Computed values

| compound | symmetry | case | theory | remark | calculated energy gap [eV] | measured |
|---|---|---|---|---|---|---|
| BaCu2Se2 | Pnma | - | DFT-HSE06 | - | 1.75 | optical gap 1.8 eV (roughly, at room temperature, by optical transmission and diffuse reflectance, on a polycrystal) |
| Co₂Pt₄AuPd | P4mm | - | HSE12 | - | 0.00 | - |
| Sc4ZrAg5 | P4/mmm | - | DFT-HSE06 | - | 0.00 | - |
| ordered HgSn₀.₅Si₀.₅P₂ | Fmm2 | - | GW (G0W0@HSE06) | - | 0.47 | - |
| AgInGa5 | P4/mmm | +2.4% biaxial strain in the (110) plane, other dimensions held | DFT-r2SCAN | - | 0.00 | - |
| Mn₃WO₆ | R3̄ | -1% uniaxial strain along [11-20] | DFT-HSE06 | not the ground state | 2.38 | - |
| NaLa₂TaO₆ | P2₁/c | +0.8% biaxial strain in the (100) plane | DFT-PBEsol | - | 4.02 | - |
| Ag₉InSn₂ | P6̄m2 | +3% biaxial strain in the (0001) plane | WC | - | 0.00 | - |
| Nb₃W₄Mo | I4/mmm | I4/mmm order with 50% unlike pairs | DFT-PBEsol | - | 0.00 | - |
| NiLi₆ | R3̄m | - | DFT-PBEsol | - | 0.00 | - |
| BaFeS₂O₈ | P3̄m1 | - | PBEsol+DMFT | - | 4.12 | - |
| MgB₂SiN₄ | I4̄2m | - | DFT-HSE06 | - | 4.31 | - |